Task: estimate the MS2 result for B2 TiCu (Pm-3m).
Answer: net spin moment 0.47 μ_B/atom

Q: What does PBEsol give for the Mn-Pt-Ga compound MnPtGa$_2$ (Fm$\bar{3}$m, no. 225) (at the lattice parameters of MnCoGa$_2$)?
A: The net spin moment is 0.00 μ_B/atom.

Task: estimate the PBEsol result for the Co-Pd-Ni compound CoPdNi$_2$ (Pmm2, no. 25).
Answer: net spin moment 0.86 μ_B/atom

Task: estimate the rSCAN result for WReSe4 (P-6m2).
Answer: net spin moment 0.17 μ_B/atom

Task: estimate the LDA result for VZrS2Se2 (P-3m1) (+3% biaxial strain in the (0001) plane).
Answer: net spin moment 0.19 μ_B/atom

Task: estimate the BLYP+U result for infinite-layer CaCoO$_2$ (P4/mmm, no. 123).
Answer: net spin moment 0.65 μ_B/atom

Task: estimate the LDA result for the mercury manganese telluride HgMnTe$_2$ (P$\bar{4}$m2, no. 115).
Answer: net spin moment 0.00 μ_B/atom

Task: estimate the PBEsol result for the cadmium vanadium oxide CdVO$_3$ (P4mm, no. 99) (at the lattice parameters of PbVO$_3$).
Answer: net spin moment 0.18 μ_B/atom
As measured, CdVO3 (Pnma) has a net moment of 0.2 μB/atom (roughly, at 2 K, by SQUID magnetometry, on a polycrystal).

Task: estimate the PBE+U result for the calcium nickel tin oxide Ca$_2$NiSn$_2$O$_7$ (P$\bar{4}$2$_1$m, no. 113).
Answer: net spin moment 0.00 μ_B/atom

Q: What does r2SCAN give for brownmillerite-type Sr$_2$ScFeO$_5$?
A: The net spin moment is 0.00 μ_B/atom.

Q: What does PBE give for BaCo3Tl2Pb4 (Cmcm)?
A: The net spin moment is 0.11 μ_B/atom.

Task: estimate the AM05 result for ordered Sr$_{0.5}$Ba$_{0.5}$RuO$_3$ (Fm$\bar{3}$m, no. 225) (remark: doubtful).
Answer: net spin moment 0.25 μ_B/atom